Computed values

A15 AlMo3 by PET-OMat-S (machine-learned potential) -> E_f -0.2 eV atom⁻¹
HfZrGeTiO8 (No. 82) by SevenNet-0 (machine-learned potential) -> E_f -2.9 eV atom⁻¹
BiScBa2O6 (No. 123) by PBE -> E_f -2.4 eV atom⁻¹
SnZrS4, nanosheet by HSE06 -> computed energy band gap 1.1 eV
Al3PAs2 (No. 119), same cell size and shape as Ga3PAs2 by MACE-MPA-0 (machine-learned potential) -> polycrystalline shear modulus in the Voigt-Reuss-Hill approximation 37.98 GPa, VRH-averaged elastic modulus E 99.01 GPa, single-crystal elastic constant C11 144.1 GPa, single-crystal elastic constant C12 41.69 GPa, single-crystal elastic constant C13 67.93 GPa, single-crystal elastic constant C33 112.7 GPa
KScZr2O6 (Amm2) by PBE -> effective mass of electrons 1.71 m_e
Ga4N2PAs (No. 6), +2.4% (010) biaxial strain, out-of-plane dimension fixed by PBEsol -> near-Fermi-level density of states (DOS, window half-width ≈ 0.2 eV) 0.121 states/eV per atom, energy relative to the unstrained structure 13.73 meV/atom, average in-plane normal stress (+ tensile, − compressive) 5.388 GPa
GaInCu2O4 (No. 164) by PBE+U (remark: doubtful) -> reciprocal of the direction-averaged inverse hole effective mass 2.191 m_e
VTiW2O8 (No. 47), (001) plane strained biaxially by -3% by PBE (remark: doubtful) -> computed energy band gap 0.0 eV
wurtzite AlP, +3% uniaxial deformation along [11-20], cell otherwise fixed by LDA -> energy relative to the unstrained structure 8.557 meV/atom, σ (uniaxial, tension positive) 4.471 GPa
Sn3GeO8 (C2/m), -4.5% uniaxial strain along [100], other dimensions held by MACE-MPA-0 (machine-learned potential) -> energy relative to the unstrained structure 17.70 meV/atom, σ (uniaxial, tension positive) -10.93 GPa
GaIn5N6 (No. 157) by PBEsol -> polycrystalline shear modulus in the Voigt-Reuss-Hill approximation 59.90 GPa, VRH-averaged elastic modulus E 157.6 GPa, single-crystal elastic constant C11 229.3 GPa, single-crystal elastic constant C12 109.9 GPa, single-crystal elastic constant C13 90.83 GPa, single-crystal elastic constant C33 242.2 GPa
Ge5Si (No. 44), [100] axis strained uniaxially by -2% by Tersoff (force field) -> lowest ω_opt(Γ) (< 0 if imaginary) 135.4 cm^-1
Fe2SiO4 (I-42m) by PBE (remark: not the ground state) -> computed energy band gap 0.0 eV
rhombohedral Sb, +2.4% (0001) biaxial strain, out-of-plane dimension fixed by r²SCAN -> energy relative to the unstrained structure 13.42 meV/atom, average in-plane normal stress (+ tensile, − compressive) 2.704 GPa
Al3InP4 (No. 160), (10-10) plane strained biaxially by -0.75% by GFN1-xTB (tight binding) -> volume per atom 23 Å3/atom
Co2Fe (No. 12), +1.5% uniaxial deformation along [001], cell otherwise fixed by MEAM (force field) -> energy relative to the unstrained structure 3.400 meV/atom, σ (uniaxial, tension positive) 5.980 GPa
GaPO4 (I-4) by r²SCAN -> volume per atom 15 Å3/atom; vs experiment: GaPO4 (P3121): volume = 12.74 Å³/atom (293 K, diffraction)
Co4YB (No. 191), FM ordering by WC -> E_f -0.3 eV atom⁻¹
Sn2ZrPb3O9 (No. 25), (001) plane strained biaxially by -0.5% by PBEsol -> energy relative to the unstrained structure 0.525 meV/atom, average in-plane normal stress (+ tensile, − compressive) -1.233 GPa
GeSi4C5 (No. 160) by SevenNet-l3i5+D3(BJ) (machine-learned potential) -> polycrystalline shear modulus in the Voigt-Reuss-Hill approximation 125.6 GPa, VRH-averaged elastic modulus E 315.4 GPa, single-crystal elastic constant C11 401.2 GPa, single-crystal elastic constant C12 156.2 GPa, single-crystal elastic constant C13 89.85 GPa, single-crystal elastic constant C33 461.7 GPa
PdAg2H4 (No. 139) by PET-OMat-S (machine-learned potential) (remark: without LO-TO splitting) -> maximum zone-center phonon frequency (no LO-TO splitting) 1667 cm^-1
GaSc4N5 (No. 87) by MACE-MPA-0 (machine-learned potential) -> lowest ω_opt(Γ) (< 0 if imaginary) 79.04 cm^-1
TaTiBa2O6 (No. 123), under 12 GPa by PBEsol -> a-axis lattice constant 3.955 Å, lattice parameter c 7.899 Å, D_calc 8.057 g/cm3, mean NN distance 2.125 Å, mean bond length between the Ti site and its 6 nearest neighbours 1.976 Å
Ru (Fm-3m) by PBE -> near-Fermi-level density of states (DOS, window half-width ≈ 0.2 eV) 1.114 states/eV per atom, Fermi-surface average of v_F 6.648 10⁵ m/s, polycrystalline shear modulus in the Voigt-Reuss-Hill approximation 182.6 GPa, VRH-averaged elastic modulus E 457.5 GPa, single-crystal elastic constant C11 469.1 GPa, single-crystal elastic constant C12 227.2 GPa; vs experiment: Ru (P63/mmc): shear modulus = 172.6 GPa, Young's modulus = 413.7 GPa (polycrystal, 293 K)
NbVO4 (No. 51), [010] axis strained uniaxially by +1.5% by PBE -> near-Fermi-level density of states (DOS, window half-width ≈ 0.4 eV) 0.414 states/eV per atom, spin polarisation near the Fermi level 51.69 %, maximum atom-resolved spin moment 1.073 μ_B, energy relative to the unstrained structure 2.215 meV/atom, σ (uniaxial, tension positive) 2.558 GPa
AlGaLu2O6 (No. 146) by PBEsol -> bulk modulus B 187 GPa
CuSnO2 (P4/nmm) by vdW-DF-cx -> E_f -0.9 eV atom⁻¹
CsCl-type CuZr, +1.5% (001) biaxial strain, out-of-plane dimension fixed by CHGNet 0.3.0 (machine-learned potential) -> energy relative to the unstrained structure 4.760 meV/atom, average in-plane normal stress (+ tensile, − compressive) 2.855 GPa
TiO2(B) (No. 12), -3% uniaxial deformation along [010], cell otherwise fixed by Buckingham (force field) -> energy relative to the unstrained structure 13.14 meV/atom, σ (uniaxial, tension positive) -12.31 GPa
Zr3GeO8 (No. 38) by PBE (remark: doubtful: it includes the strain energy of another functional's geometry) -> E_f -3.0 eV atom⁻¹
NaAg2Br2I (P3m1), +1% biaxial strain in the (11-20) plane by PBE -> computed energy band gap 1.6 eV